compound; symmetry; theory; volume [Å³ per atom]; observed
triclinic KAg2SbS3; P-1, no. 2; DFT-r2SCAN; 25.1; volume 24.70 Å³/atom (293 K, diffraction)
Ba2YTaO6; Fm-3m; DFT-r2SCAN; 15.1; -
zircon-type yttrium phosphate; -; revTPSS; 12.1; volume 11.94 Å³/atom (diffraction)
tetragonal TlSe; I4/mcm; optB86b-vdW; 28.5; volume 28.02 Å³/atom (diffraction)
cubic magnesium germanide; -; rev-vdW-DF2; 21.7; -
orthorhombic PbFeO(BO3); Pnma, no. 62; PBE+U; 13.3; volume 12.39 Å³/atom (293 K, diffraction)
O'3-NaNiO2; C2/m; revPBE; 10.6; volume 9.98 Å³/atom (diffraction)
orthorhombic In2Te3 (indium(III) telluride); Imm2, no. 44; HSEsol; 35.2; In2Te3 (F-43m): volume 35.18 Å³/atom (diffraction)
chalcopyrite copper gallium diselenide; -; vdW-DF-cx; 21.8; volume 21.76 Å³/atom (293 K, diffraction)
Nb4AlC3 MAX phase; -; SCAN; 12.9; -
orthorhombic CsPbI2Br; Pnma, no. 62; vdW-DF-cx; 44.2; CsPbI2Br (P21/m): volume 48.16 Å³/atom (295 K, diffraction)
hcp magnesium; P63/mmc, no. 194; LAK; 22.3; volume 23.79 Å³/atom (diffraction)
cubic HgF2 (mercuric fluoride); Fm-3m, no. 225; DFT-r2SCAN; 14.2; volume 14.17 Å³/atom (diffraction)
willemite-type zinc germanate; -; MS2; 13.3; volume 13.41 Å³/atom (diffraction)
rocksalt zirconium carbide; -; revPBE; 13.2; volume 12.98 Å³/atom (298 K, diffraction)
zincospiroffite (Zn2Te3O8); -; r2SCAN+D3; 14.4; volume 14.82 Å³/atom (diffraction)